DFT results

wurtzite cadmium telluride (space group P63mc) by hybrid DFT (HSE06) -> calculated electronic band gap 1.60 eV; vs measured: CdTe (P63mc): band gap 1.47 eV (film, UV-Vis absorption)
rhombohedral germanium telluride, under 4.5 GPa by B3LYP (remark: doubtful: the step to a band edge, which was taken from another method's bands, may not hold here) -> calculated electronic band gap 0.74 eV; vs measured: GeTe (R3m) at ambient pressure: optical gap 0.5 eV
GaAl2P3 (space group I-4m2), -0.8% strain applied along the [001] axis by r2SCAN+D3(BJ) -> cell volume per atom 20.3 Å³ per atom
Hf3VN4 (space group Pm-3m) by hybrid DFT (HSE06) (remark: not the ground state) -> net magnetic moment μ 0.34 Bohr magnetons per atom
RuCoSi2 (space group P4/mmm) by DFT-PBE -> elastic modulus C13 152.7 GPa, elastic modulus C33 399.4 GPa, elastic modulus C44 65.83 GPa, VRH Poisson's ratio 0.350, isotropic aggregate V_P 6.640 km/s, polycrystalline transverse sound velocity 3.186 km/s
Ti2MoCN2 (space group I4mm) by PET-OMat-S (machine-learned potential) -> E_form -1.02 eV atom⁻¹
ordered Sc0.5Al0.5N (space group P4/nmm), biaxial ε_∥ = +0.8%, (001) plane by DFT-PBEsol -> elastic modulus C33 448.0 GPa, elastic modulus C44 196.2 GPa, E_strain 1.518 meV/atom, direction-averaged in-plane stress σ_ip (positive for tension) 3.196 GPa, VRH Poisson's ratio 0.190, isotropic aggregate V_P 10.24 km/s
Pt2Si3 (space group P-3m1) by DFT-PBEsol -> cell volume per atom 15.8 Å³ per atom
HfWN (space group P3m1) by DFT (r2SCAN) -> cell volume per atom 13.6 Å³ per atom
TiRhNiAl (space group P4mm) by MACE-MPA-0 (machine-learned potential) -> Voigt–Reuss–Hill shear modulus 55.08 GPa, aggregate Young's modulus Y (VRH) 149.9 GPa, elastic modulus C11 210.8 GPa, elastic modulus C12 163.3 GPa, elastic modulus C13 156.3 GPa, elastic modulus C33 247.6 GPa
lithium zirconium nitride (space group P-3m1), biaxial ε_∥ = -0.8%, (0001) plane by DFT (r2SCAN) -> cell volume per atom 10.0 Å³ per atom
ZrS (space group P4/nmm) by DFT (r2SCAN) -> out-of-plane (c-axis) ρλ product 25.98 10⁻¹⁶ Ω m²
RuO2 (space group P42/mnm) by GFN1-xTB (tight binding) -> cell volume per atom 10.6 Å³ per atom; vs measured: volume 10.45 Å³/atom (diffraction)
NaInSe2 (space group R-3m), under 4 GPa by PBE+D3 -> cell volume per atom 22.1 Å³ per atom; vs measured: NaInSe2 (R-3m) at ambient pressure: volume 23.79 Å³/atom (diffraction)
ZrNbCN (space group P3m1) by PW91 -> mean density of states in a window of roughly ±0.2 eV centred on E_F 0.197 states/eV per atom, Fermi-surface average of v_F 4.790 10⁵ m/s
VWC (space group I-4m2) by DFT (LDA) -> E_form -0.20 eV atom⁻¹